Q: What does GGA-PBEsol give for tetragonal InGa2PAs2 [I-4m2]?
A: The calculated bandgap is 0.36 eV.

Task: estimate the PBE0@PBE result for CdZnS2 [P63mc] (-1% biaxial strain in the (10-10) plane).
Answer: calculated bandgap 3.18 eV

Task: estimate the rev-vdW-DF2 result for tetragonal magnesium cadmium copper oxide (Mg2CdCuO4) [P4mm].
Answer: calculated bandgap 0.00 eV

Task: estimate the r2SCAN meta-GGA result for AgGaSiO4 [I212121] (at 3 GPa).
Answer: calculated bandgap 1.57 eV

Task: estimate the HSE06@PBE result for trigonal InPO4 [P3121] ([1-100], [11-20] shear strain component = +3%).
Answer: calculated bandgap 4.99 eV
In the lab, unstrained InPO4 (orthorhombic, Cmcm) shows a band gap of 4.5 eV.

Task: estimate the r2SCAN meta-GGA result for cubic barium zirconium tin oxide (Ba2ZrSnO6) [Fm-3m].
Answer: calculated bandgap 4.77 eV
Experimentally, BaZr0.5Sn0.5O3 (alloy, Pm-3m) has a band gap of 4.2 eV (UV-vis diffuse reflectance at room temperature).

Q: What does r2SCAN meta-GGA give for rhombohedral V2O3?
A: The calculated bandgap is 0.00 eV.
In the lab, V2O3 (phase not stated) shows a band gap of 0.6 eV (approximate, insulating phase below about 150 K).

Task: estimate the GLLB-SC result for trigonal cadmium zinc telluride (CdZnTe2) [P3m1] (+2% biaxial strain parallel to (0001), zero out-of-plane strain).
Answer: calculated bandgap 1.22 eV